| Crystal | Space group | Case | Theory | Result | measured |
|---|---|---|---|---|---|
| Fe3Pt | Pm-3n | - | r2SCAN | electronic density of states near the Fermi level (within about 0.4 eV) 0.500 states/eV per atom; spin polarisation in the vicinity of the Fermi level -46.81 %; maximum atom-resolved spin moment 3.078 Bohr magnetons | Fe3Pt (Pm-3m): ordered moment = 2.7 μB (for Fe) |
| Ca4Pt3 | R-3m | neutral vacancy on the Ca sublattice (V_{Ca}) (5-fold site), supercell size: 28 atoms | N12 | electronic density of states near the Fermi level (within about 0.4 eV) 0.333 states/eV per atom | - |
| CaNi2Zn3 | P6/mmm | Cu substituting for Ni, 1 in 12 | r2SCAN | electronic density of states near the Fermi level (within about 0.4 eV) 0.447 states/eV per atom | - |
| HfTa5C6 | P-3m1 | - | TM | electronic density of states near the Fermi level (within about 0.4 eV) 0.296 states/eV per atom | - |
| AuCu3-type NpPd3 | - | neutral vacancy on the Np sublattice (V_{Np}), supercell size: 32 atoms | PBEsol | electronic density of states near the Fermi level (within about 0.4 eV) 1.801 states/eV per atom; spin polarisation in the vicinity of the Fermi level 11.11 %; total magnetization of the cell 2.719 Bohr magnetons; maximum atom-resolved spin moment 3.085 Bohr magnetons | - |
| L12 TiIr3 | Pm-3m | W atom occupying an Ir lattice site (W_{Ir}), on 1 of 24 sublattice sites | HSE06 | electronic density of states near the Fermi level (within about 0.4 eV) 0.456 states/eV per atom | - |
| ZrRuRhGa | F-43m | W substituting for Zr, 1 in 8 | PBEsol | electronic density of states near the Fermi level (within about 0.4 eV) 0.414 states/eV per atom | - |
| Rh3Co4 | R3m | Ru substituting for Co (site 3 of 4), 6.25% Ru | PBEsol | electronic density of states near the Fermi level (within about 0.4 eV) 1.379 states/eV per atom; spin polarisation in the vicinity of the Fermi level -17.87 %; total magnetization of the cell 27.58 Bohr magnetons; maximum atom-resolved spin moment 1.880 Bohr magnetons | - |